Computed values

## MgZnTe2 in Pmn21, +3% uniaxial strain along [100]
r²SCAN results
average volume per atom: 31.4 Å³ per atom

## Li4Au4Ge in #139
HSE results
D(E) averaged from about 0.2 eV below to about 0.2 eV above E_F: 0.277 states/eV per atom

## Ca2SbI in P3m1, on the lattice of Ca2BiI
GW (G0W0 from PBE) results
calculated min. direct gap: 2.748 eV

## Pu2SOH2 in P-4m2
LDA+U results
D(E) averaged from about 0.2 eV below to about 0.2 eV above E_F: 0.069 states/eV per atom
spin polarisation in the vicinity of the Fermi level: 17.99 %
largest single-site spin moment (m_max): 4.325 Bohr magnetons

## ZrPbS3 in #221
GGA-PBEsol results
formation energy from the elements: -0.92 eV atom⁻¹

## Ba5Sb2OSe in #123
r2SCAN+D4 results
remark: doubtful: it includes the strain energy of another functional's geometry
formation energy from the elements: -1.89 eV atom⁻¹

## Nb3TiP4 in #25
GGA-PBEsol results
average volume per atom: 14.8 Å³ per atom

## MnMgH6 in #149
mTASK results
remark: not the ground state
electron band mass: 0.56 mₑ

## TaZrK2O6 in #225, ε_biax = +0.75% in the (001) plane
r²SCAN results
average volume per atom: 13.8 Å³ per atom

## Al4NiSc2Ge2 in #139
PET-OMat-S (machine-learned potential) results
lowest zone-center optical phonon frequency (negative if imaginary): 82.57 cm^-1

## Au2TlKI4 in #23
LAK results
m_h* (harmonic average over directions): 1.501 mₑ

## BeNaSb in #129
SevenNet-0 (machine-learned potential) results
lowest zone-center optical phonon frequency (negative if imaginary): 41.73 cm^-1

## Cu5GaAl4 in P4/mmm
r²SCAN results
remark: doubtful
D(E) averaged from about 0.2 eV below to about 0.2 eV above E_F: 0.222 states/eV per atom

## C3H6N10Te3 in #1, at p = 2 GPa
rVV10 results
average volume per atom: 11.8 Å³ per atom

## NbAs in #63
GGA-PBEsol results
bulk modulus K: 175 GPa
measured: NbAs (tetragonal, I41md): bulk modulus 180 GPa (high-pressure XRD)

## YGa2ScN4 in #25
GGA-PBEsol results
bulk modulus K: 148 GPa